## Hf2V2O9 (space group Cmce)
HSE06 hybrid DFT results
theoretical band gap: 4.43 eV

## rhombohedral La2C3O9 (space group R-3c, #167)
HSE06 hybrid DFT results
theoretical band gap: 6.49 eV

## MnTiTa13W13O77 (space group R3)
HSE06 hybrid DFT results
theoretical band gap: 2.46 eV

## cubic Mg6SbPN2 (space group Fm-3m, #225)
HSE06 hybrid DFT results
theoretical band gap: 1.99 eV

## orthorhombic In2Ca8O11 (space group Cmcm, #63)
r²SCANh results
theoretical band gap: 4.14 eV

## Ti3O5 (space group C2/m)
HSE06 hybrid DFT results
theoretical band gap: 1.39 eV
measured: band gap = 0.3 eV (single crystal, 295 K, onset of optical conductivity from polarized reflectivity)

## 3R-zirconium(II) chloride
HSE06 hybrid DFT results
theoretical band gap: 1.39 eV

## Sr2Sb2O7 (space group Fd-3m)
HSE06 hybrid DFT results
theoretical band gap: 0.07 eV
measured: Sr2Sb2O7 (weberite, Imma): band gap = 4.0 eV

## triclinic Li4TeO5 (space group P-1, #2)
HSE06 hybrid DFT results
theoretical band gap: 5.06 eV

## monoclinic NiAg2EuC16N12 (space group Pm, #6)
r²SCAN+rVV10 results
theoretical band gap: 1.05 eV

## trigonal Mg6Ca2BaN6 (space group P-31m, #162)
r2SCAN meta-GGA results
theoretical band gap: 2.27 eV

## orthorhombic Mo2PtO8 (space group Pnnm, #58)
HSEsol results
theoretical band gap: 3.55 eV

## monoclinic TiBaN2 (space group P2_1/c, #14)
HSE06 hybrid DFT results
theoretical band gap: 2.56 eV

## monoclinic Zn2Ag2Li2GeSiO8 (space group P2_1, #4)
HSE06 hybrid DFT results
theoretical band gap: 2.73 eV

## cubic hafnium pyroarsenate (space group Pa-3, #205)
HSE06 hybrid DFT results
theoretical band gap: 5.99 eV

## tetragonal Ti2CdBa2O7 (space group P-42_1m, #113)
HSE06 hybrid DFT results
theoretical band gap: 5.18 eV